First-principles data

beta-CoAl by DFT-PBEsol => bulk modulus K 195 GPa; vs measured: bulk modulus = 162 GPa (CsCl type)
hexagonal LaAuO2 (P63/mmc) by DFT-HSE06 (remark: without LO-TO splitting) => ω_max(Γ) 660 cm^-1
orthorhombic Y2Ir2Sn (Immm) by r2SCAN+rVV10, from the Fermi surface => directionally averaged Drude plasma energy 3.92 eV
rhombohedral ordered CdTe0.5Se0.5 (R3m) by DFT-r2SCAN => ρ 5.60 g/cm^3, energy relative to competing phases 20 meV per atom, atomisation energy per atom 2.38 eV atom⁻¹
rhombohedral Y4SbTe3 (R-3m) by DFT-r2SCAN => formation energy -1.52 eV atom⁻¹
orthorhombic BaZnS2 (Pnma), temperature: 600, bands: hse06, doping: 19 by r2SCAN's bands fitted to HSE06's (with spin-orbit coupling) => band gap Eg used in the calculation (HSE06 including spin–orbit interaction, overlap counted as negative) 2.78 eV
trigonal ordered CdSe0.5S0.5 (P3m1) by HSEsol (remark: without LO-TO splitting) => ω_max(Γ) 271 cm^-1
rhombohedral NbMo4 (R-3m), (11-23) surface by DFT-r2SCAN => surface energy 3.29 J m-2
monoclinic Ca2NdTaO6 (P21) by DFT-r2SCAN => clamped-ion permittivity ε∞ computed with the r2SCAN functional 4.03
monoclinic TlSbO4 (P21/c) by Boltzmann equation in r2SCAN => proportion of κL due to wave-like phonon tunnelling at 300 K (Boltzmann equation, r2SCAN) 3.73 %, max/min LTC anisotropy at 300 K (DFT-r2SCAN + BTE) 1.42, κ_lat along the lowest-conductivity axis (T = 300 K, r²SCAN) 6.05 W/m-K, average frequency-normalised phonon linewidth at 300 K (Boltzmann transport, r2SCAN) 1.64 %, orientation-averaged phonon thermal conductivity at 300 K from r²SCAN Boltzmann transport calculations 7.14 W/m-K
La2Ni5C3 (P4/mbm) by DFT-r2SCAN => magnetization M 0.00 μB/atom
rhombohedral AgRhS2 (R3m) by r2SCAN+rVV10 => elastic shear modulus 32 GPa, elastic modulus 87 GPa
face-centered cubic Zr by DFT-r2SCAN => volume 23.3 Å^3/atom; vs measured: Zr (Im-3m): volume = 23.72 Å³/atom (diffraction)
SbPO4 (P21/m) by strained cells' stresses (r2SCAN+rVV10) => longitudinal elastic modulus (AMSET input) 79 GPa
tetragonal Sc2GeSe (I41/amd) by DFT-r2SCAN => magnetization M 0.00 μB/atom
monoclinic Pb3Dy14S24 (C2) by DFT-HSE06 => ε∞ 7.61, wavenumber of the lowest optical phonon at the Γ point 36 cm^-1, wavenumber of the highest vibrational mode at the Brillouin zone center with TO–LO splitting 327 cm^-1